With WC, we obtain for TiO2-II (Pbcn) a theoretical minimum direct band gap of 2.691 eV. When TiO2 (anatase, I41/amd) is measured, the smallest direct gap is 3.98 eV (experiment quoted from earlier work).
With B3PW91, we obtain for CuIn2AsSe2 (No. 119) (in the unit cell of CuIn2AsTe2) a theoretical minimum direct band gap of 0.229 eV.
With HSE06, we obtain for zinc-blende BP a theoretical minimum direct band gap of 4.363 eV. Experimentally, BP (F-43m) has a smallest direct gap of 4.25 eV (film, photo- and electroreflectance).
Calculations on CdSiPAs (No. 24) with PBEsol yield a theoretical minimum direct band gap of 1.114 eV.
Calculations on Pb3Nb2O8 (R-3m) (on the lattice of Ba3Nb2O8) with HSE06 yield a theoretical minimum direct band gap of 4.413 eV.
With GW (G0W0@PBE), we obtain for AlCl2I (No. 12) (in the unit cell of GaCl2I) a theoretical minimum direct band gap of 6.411 eV.
Calculations on NaAlS2 (No. 166) with evGW0@r2SCAN yield a theoretical minimum direct band gap of 4.906 eV.
Calculations on SrNiF6 (No. 166) (-4.5% biaxial strain parallel to (11-20), zero out-of-plane strain) with HSE06 yield a theoretical minimum direct band gap of 3.773 eV.
With M06-HF, we obtain for Cd8S5Te3 (No. 156) a theoretical minimum direct band gap of 5.404 eV.
With LMBJ, we obtain for Se2S (C2) (+2.4% biaxial strain in the (010) plane) a theoretical minimum direct band gap of 1.682 eV.
Calculations on HfMnCoGe (No. 216) with B3PW91 yield a theoretical minimum direct band gap of 1.708 eV.
With mBJ, we obtain for GaAlSb2 (No. 10) a theoretical minimum direct band gap of 0.524 eV.
With HSE06+D3(BJ), we obtain for AsF4 (No. 1) (under 4.5 GPa) a theoretical minimum direct band gap of 7.133 eV.
Calculations on CdSiN2 (No. 122) (under 8 GPa) with SCAN+rVV10 yield a theoretical minimum direct band gap of 2.944 eV.
With HSE06, we obtain for MgZnSe2 (No. 166) (biaxial ε∥ = -2%, (0001) plane) a theoretical minimum direct band gap of 1.607 eV.
With LC-ωPBE, we obtain for BiNbO4 (No. 15) (biaxial ε∥ = +2%, (001) plane) a theoretical minimum direct band gap of 9.116 eV, a total energy per atom referenced to zero strain of 4.983 meV per atom and an average in-plane normal stress (+ tensile, − compressive) of 2.366 GPa. In experiments on BiNbO4 (P-1), the optical gap is 3.36 eV (at an unstated temperature, by diffuse reflectance, on a polycrystal).